DFT results

* zircon-type ScPO4 (I41/amd): G0W0@r²SCAN onset energy of fast electron-initiated impact ionization (G0W0) 9.88 eV, calculated G0W0 quasiparticle gap used in the ionisation rate calculation 8.02 eV, hole energy at the onset of rapid impact ionization from G₀W₀ 18.7 eV, G0W0 electron lifetime at 15 eV above the CBM 1.56 fs; vs experiment: optical gap 7.5 eV (powder, exciton peak in VUV luminescence excitation spectrum)
* tetragonal HgBeTe2 (I-42d): r2SCAN meta-GGA cell volume per atom 28.2 A^3/atom
* orthorhombic Tl5Nb2S4Br9 (Immm): r²SCAN+rVV10 density ρ 5.96 g cm⁻³, E_hull (compound itself excluded from the hull) 4 meV per atom, cohesion energy 3.53 eV atom⁻¹
* tetragonal CuMg2InSe4 (I-42m): r2SCAN meta-GGA high-frequency dielectric constant ε_∞ (r2SCAN) 6.37
* MoNi8 (I4/mmm), wavelength: 633, thickness: 10: GGA-PBEsol spectrally averaged (400–700 nm) volume-normalised absorption of a small nanosphere in water 10.2 μm² per μm³, spectrally averaged (700–1350 nm) volume-normalised absorption of a small nanosphere in water 2.4 μm² per μm³, imaginary part of the interband dielectric function averaged over 800–2500 nm 73.5
* hexagonal Li8TiO6 (P6_3cm), temperature: 300: HSE06 hybrid DFT κ_L,c (300 K, BTE, HSE06) 5.83 W m⁻¹ K⁻¹
* tetragonal Sc3Rh4Al (P4/mmm): r2SCAN meta-GGA density ρ 7.61 g cm⁻³, E_hull (compound itself excluded from the hull) 23 meV per atom, cohesion energy 5.77 eV atom⁻¹, N(E_F) 0.26 per eV per atom
* tetragonal TaMo2O6 (P4_2/mnm): r2SCAN meta-GGA net magnetization 0.00 μB/atom
* tetragonal Ca4SbAsO (I4mm): HSE06 hybrid DFT calculated energy band gap 1.78 eV
* tetragonal Na2CdGeO4 (I-4): r2SCAN meta-GGA cell volume per atom 14.5 A^3/atom
* Ti3ZnN (Cmcm): r²SCAN+rVV10, from the optical spectrum plasma frequency of the Drude term 3.29 eV
* SrNiPdBi2 (P21/m): phonons alone in r²SCAN, at 300 K electron mean free path λ at 300 K (r2SCAN) 6.8 nm
* orthorhombic SiSe (Pnma): r²SCAN+rVV10 heat of formation 0.03 eV atom⁻¹
* hexagonal antiperovskite Ba3SbN: r²SCAN+rVV10 lattice thermal conductivity along the a axis at 300 K from the Boltzmann transport equation with r2SCAN 0.87 W m⁻¹ K⁻¹, lattice thermal conductivity along the b axis at 300 K (BTE, r2SCAN) 0.87 W m⁻¹ K⁻¹, lattice thermal conductivity along [001] at 300 K obtained by solving the BTE with r2SCAN force constants 2.67 W m⁻¹ K⁻¹, cutoff MFP giving half of the total lattice thermal conductivity at 300 K by the BTE with the r2SCAN meta-GGA 6.8 nm, direction-averaged phonon thermal conductivity of the isotopically pure crystal at 300 K from the Boltzmann transport equation with r2SCAN 1.47 W m⁻¹ K⁻¹, r2SCAN BTE 4ph share of heat-carrying phonon scattering at T = 300 K 13.1 %
* rhombohedral LiCu6 (11-20) (R-3): r2SCAN meta-GGA surface energy γ 1.47 J m-2
* hexagonal Zr5CoSb3 (10-10) (P6_3/mcm): r2SCAN meta-GGA vacuum work function 4.17 eV